{"formula": "K2Na3SiP3", "sg": "P21/c", "xc": "LAK", "volume [Å3/atom]": 23.1, "experiment": "K2Na3SiP3 (Pnma): volume = 25.05 Å³/atom (diffraction)"}
{"formula": "Ta2Ir5Si", "sg": "P4/mbm", "case": "no spin", "xc": "r2SCAN meta-GGA", "computed band gap [eV]": 0.00}
{"formula": "Y2ScNi2Bi5", "sg": "No. 12", "xc": "r2SCAN+rVV10", "total magnetic moment per atom [μB/atom]": 0.00}
{"formula": "VNiB", "sg": "No. 63", "xc": "r2SCAN meta-GGA", "total magnetic moment per atom [μB/atom]": 0.00}
{"formula": "Sr2ReO4", "sg": "I4/m", "case": "(110) surface", "xc": "r2SCAN meta-GGA", "γ_surf [J/m2]": 0.76}
{"formula": "LiTaNb2N4", "sg": "Pmma", "xc": "r2SCAN meta-GGA", "volume [Å3/atom]": 10.1}
{"formula": "ZnMo6N6", "sg": "No. 225", "xc": "r2SCAN meta-GGA", "computed band gap [eV]": 0.00}
{"formula": "SrLa3SbSe4", "sg": "No. 62", "xc": "r2SCAN meta-GGA", "computed Eg^dir [eV]": 0.69}
{"formula": "Ta3N4", "sg": "No. 15", "xc": "r2SCAN meta-GGA", "formation energy from the elements [eV atom⁻¹]": -1.31}
{"formula": "Rb2CuPd2S4", "sg": "No. 69", "xc": "r2SCAN+rVV10", "shear elastic modulus [GPa]": 11, "modulus of elasticity [GPa]": 29}
{"formula": "Tm2Te", "sg": "No. 194", "xc": "DFT (PBEsol)", "shear elastic modulus [GPa]": 37.1, "modulus of elasticity [GPa]": 92}
{"formula": "Bi2SnTe5", "sg": "No. 5", "xc": "r2SCAN+rVV10", "volume [Å3/atom]": 34.0}
{"formula": "Sr2MoO4", "sg": "Pccn", "xc": "r2SCAN+U", "computed band gap [eV]": 1.26, "experiment": "Sr2MoO4 (I4/mmm): band gap = 0 eV (a metal, no gap)"}
{"formula": "ZnB4Sb3", "sg": "No. 1", "xc": "r2SCAN+rVV10", "volume [Å3/atom]": 17.2}
{"formula": "Ni2Pt3", "sg": "No. 12", "xc": "r2SCAN meta-GGA", "shear elastic modulus [GPa]": 81, "modulus of elasticity [GPa]": 219}
{"formula": "MnZn2", "sg": "I4/mmm", "xc": "r2SCAN meta-GGA", "volume [Å3/atom]": 14.2}
{"formula": "SrAgAl", "sg": "P63/mmc", "xc": "r2SCAN meta-GGA", "formation energy from the elements [eV atom⁻¹]": -0.22}
{"formula": "Sn2VO4F", "sg": "No. 61", "xc": "r2SCAN+rVV10", "volume [Å3/atom]": 13.4}
{"formula": "BaFeTe3", "sg": "P21/c", "xc": "r2SCAN meta-GGA", "theoretical density [g/cm³]": 5.83, "E_compound − E_competing phases [meV/atom]": 79, "cohesive energy per atom [eV atom⁻¹]": 3.54, "density of states at the Fermi level [per eV per atom]": 0.31}
{"formula": "As2PoSe2", "sg": "No. 166", "case": "(0001) slab", "xc": "r2SCAN+D4", "γ_surf [J/m2]": 0.17}
{"formula": "Zn3MoO5", "sg": "No. 143", "xc": "r2SCAN meta-GGA", "volume [Å3/atom]": 11.8}
{"formula": "Sr2FeGaAsO3", "sg": "No. 129", "xc": "r2SCAN meta-GGA", "shear elastic modulus [GPa]": 58, "modulus of elasticity [GPa]": 145}
{"formula": "tungstenite (WS2)", "sg": "No. 194", "case": "scheme: MBD-FI, parts: layers", "xc": "HSE06+TS (on r2SCAN+D4's structures)", "HSE06+TS exfoliation energy [meV/Å^2]": 34.3}
{"formula": "Be4BC2", "sg": "R-3m", "xc": "HSE06 hybrid DFT", "computed band gap [eV]": 0.55}